formula  space group  system  experimental value  theory  remark  result
InGa5P2Sb4  P3m1  at 4 GPa  -  MACE-MPA-0 (machine-learned potential)  -  atomic volume 26 Å³/atom
Au2BiNi2Sn  Cmcm  -  -  DFT-r2SCAN  -  atomic volume 18 Å³/atom
BiNaO6Sn2  C2/m  -  -  DFT-HSE06  -  calculated VBM–CBM gap 3.2 eV
MgHg3S4  R3m  -  -  vdW-DF-cx  doubtful: it includes the strain energy of another functional's geometry  formation energy from the elements -0.6 eV atom⁻¹
S4Se2Sn2Zr  Cm  +2.4% uniaxial strain along [010]  -  HSE06+D3  -  atomic volume 25 Å³/atom
Ga4AlSb5  Cm  -1.6% biaxial strain in the (11-20) plane  -  DFT-PBEsol  -  strain energy per atom 5.351 meV/atom; average in-plane normal stress (+ tensile, − compressive) -1.820 GPa
Ag2MnSeO6  R3  on the lattice of Ag2MnTeO6  -  DFT-r2SCAN  -  mean NN distance 1.962 Å; average distance from the Se site to its 6 nearest neighbors 1.846 Å
Ni2In-type BaF2  -  at 8 GPa  BaF2 (Fm-3m) at ambient pressure: refractive index 1.48  HSE06+BSE  -  optical reflectivity at a wavelength of 589 nm 7.350 %; optical constant n at 589 nm 1.744; optical constant n at 193 nm 2.035; k at 193 nm 0.000
AlMo5W4  P4/mmm  on the lattice of Ta5W4Al  -  r2SCAN+D3(BJ)-ATM  -  density of electronic states g(E) within roughly 0.2 eV on either side of the Fermi level 0.776 states/eV per atom
Mn3MoPd12  P4/mmm  at 6 GPa  -  OFR2  -  density of electronic states g(E) within roughly 0.4 eV on either side of the Fermi level 0.787 states/eV per atom; spin polarization ratio near the Fermi energy 13.77 %; largest local magnetic moment (spin contribution) 3.968 Bohr magnetons
As3LiO8  C2/m  -  -  GW (G0W0 from HSE06)  -  calculated direct band gap 4.631 eV
Mo2O8W  P-3m1  -  -  PBEsol+DMFT  -  long-time d-shell moment in the paramagnet (maximum over sites) 0.094 Bohr magnetons; largest equal-time local magnetic moment of any d shell 1.591 Bohr magnetons; mass enhancement factor 1.075
Al4As4B3P3  R3m  -  -  DFT-HSE06  -  calculated direct band gap 1.326 eV
VMo3  Fm-3m  at 2.5 GPa  -  DFT (LDA)  -  calculated VBM–CBM gap 0.0 eV
BaCuIO6  P-31m  -  -  SevenNet-l3i5 (machine-learned potential)  -  atomic volume 16 Å³/atom
N3O3Y5  Pmm2  -  -  DFT-r2SCAN  doubtful  m_h* (harmonic average over directions) 1.391 m_0
C2CuN3  Cmcm  -  highest zone-centre phonon 2294 cm⁻¹ (powder, Raman and infrared spectroscopy)  PET-MAD-S 1.6+D3(BJ) (machine-learned potential)  without LO-TO splitting  highest optical phonon frequency at Γ 2334 cm^-1
H4CoO2F2  C2/m  -  -  r2SCAN+rVV10  doubtful  m_h* (harmonic average over directions) 6.706 m_0
CdPb5Se3Te3  P3m1  -  -  MACE-MPA-0 (machine-learned potential)  -  formation energy from the elements -0.5 eV atom⁻¹
In2Ni3Pd2  C2/m  -  -  DFT-PBEsol  -  density of electronic states g(E) within roughly 0.2 eV on either side of the Fermi level 0.708 states/eV per atom
ZnYAlSeTe3  P1  -  -  MACE-MPA-0 (machine-learned potential)  -  lowest optical-branch frequency at the BZ center (negative for an imaginary mode) 47.62 cm^-1
AlNi  Pmmn  -  -  DFT-r2SCAN  -  density of electronic states g(E) within roughly 0.4 eV on either side of the Fermi level 0.439 states/eV per atom; relative energy E_rel vs. the CsCl-type polymorph 69.39 meV/atom
Au2GaMg  Fm-3m  -  -  DFT (LDA)  -  lowest optical-branch frequency at the BZ center (negative for an imaginary mode) 71.09 cm^-1
O3PtSr  P6_3/mmc  -  -  WC  -  m_h* (harmonic average over directions) 1.715 m_0